DFT results

## Zr₅WC₃ [P3m1, No. 156]
DFT-HSE06 results
E_form: -0.57 eV atom⁻¹

## ZrIn₂Ga [P4/mmm, No. 123]
BEEF-vdW results
remark: doubtful: it includes the strain energy of another functional's geometry
E_form: -0.21 eV atom⁻¹

## NaScBi₂O₆ [R3, No. 146]
DFT (LDA) results
remark: doubtful: it includes the strain energy of another functional's geometry
E_form: -2.09 eV atom⁻¹

## LiMgP [R-3m]
PET-OMAD-S (machine-learned potential) results
E_form: -0.75 eV atom⁻¹

## Ta₂NbC₂ [C2/c, No. 15]
DFT-r2SCAN results
E_form: -0.69 eV atom⁻¹

## Y₃AuZn₂ [P-3m1, No. 164]
DFT-r2SCAN results
E_form: -0.58 eV atom⁻¹

## K₂CdSnS₄ [I-4, No. 82]
DFT-r2SCAN results
E_form: -1.04 eV atom⁻¹

## LiAg₂NbSeS₃ [Cm, No. 8]
DFT-PBEsol results
E_form: -0.68 eV atom⁻¹

## VCr₂ [I4/mmm, No. 139]
DFT-PBEsol results
E_form: -0.09 eV atom⁻¹

## ordered MgSiPSb₀.₅As₀.₅ [P1, No. 1]
MACE-MPA-0+D3(BJ) (machine-learned potential) results
E_form: -0.27 eV atom⁻¹

## ordered Ga₀.₂In₀.₈P₀.₄As₀.₆ [I-4m2, No. 119]
AM05 results
E_form: -0.22 eV atom⁻¹

## MgZn₆Se₇ [R3m, No. 160]
PBEsol+D3(BJ) results
remark: doubtful: it includes the strain energy of another functional's geometry
E_form: -0.59 eV atom⁻¹

## In3Al3P5N [P3m1]
DFT-HSE06 results
remark: doubtful: it includes the strain energy of another functional's geometry
E_form: -0.44 eV atom⁻¹

## ordered Hf₀.₅Zr₀.₅Re₂ [F-43m, No. 216]
AM05 results
E_form: -0.32 eV atom⁻¹

## LaTa2Ru3 [P4/mmm]
PET-OMAD-S (machine-learned potential) results
E_form: -0.37 eV atom⁻¹

## ordered K₀.₅Li₀.₅CuBr₂ [I222, No. 23]
DFT-HSE06 results
E_form: -1.17 eV atom⁻¹

## ZnMn₂SnO₆ [R3, No. 146]
DFT-HSE06 results
E_form: -1.67 eV atom⁻¹

## TiPd2In [Fm-3m]
DFT (LDA) results
E_form: -0.63 eV atom⁻¹

## Mg₅Sc₃ [I4/mmm, No. 139]
DFT-r2SCAN results
E_form: -0.04 eV atom⁻¹

## Au₂InSn [I-4m2, No. 119]
DFT-PBEsol results
E_form: -0.04 eV atom⁻¹

## RbKPdBr₂Cl₂ [P2/m, No. 10]
PET-MAD-S 1.6 (machine-learned potential) results
E_form: -1.56 eV atom⁻¹

## M-YTaO4 [C2/c]
r2SCAN+D3(BJ)-ATM results
remark: doubtful: it includes the strain energy of another functional's geometry
E_form: -3.59 eV atom⁻¹
experimental value: formation enthalpy -2067 kJ/mol, or -3.571 eV/atom (powder, 298 K, oxide melt solution calorimetry)

## RuMo₃CN [Imm2, No. 44]
DFT-r2SCAN results
E_form: -0.06 eV atom⁻¹

## CuGa3P2Te2 [P-4m2]
SCAN+rVV10 results
remark: doubtful: it includes the strain energy of another functional's geometry
E_form: -0.31 eV atom⁻¹

## TaB₂ [R-3m, No. 166]
RPA@r2SCAN results
E_form: -0.33 eV atom⁻¹
experimental value: TaB2 (P6/mmm): formation enthalpy -50 kcal/mol (298 K)

## AgInSnO4 [I-4]
DFT-PBEsol results
E_form: -1.03 eV atom⁻¹

## Y₂AuCuGe₂ [P3m1, No. 156]
vdW-DF3-opt2 results
E_form: -0.80 eV atom⁻¹

## Na₂Li₂BaP₂ [R-3m, No. 166]
SG4 results
E_form: -0.63 eV atom⁻¹

## Rh₅Sn [R32, No. 155]
DFT-PBEsol results
E_form: -0.11 eV atom⁻¹

## Zr₄NiRu [I422, No. 97]
DFT-PBEsol results
E_form: -0.35 eV atom⁻¹

## ordered InI₀.₅Br₀.₂₅Cl₀.₂₅ [Cm, No. 8]
OFR2 results
remark: doubtful: it includes the strain energy of another functional's geometry
E_form: -0.68 eV atom⁻¹

## Pb₃CdSn₂Te₆ [Amm2, No. 38]
DFT-HSE06 results
E_form: -0.38 eV atom⁻¹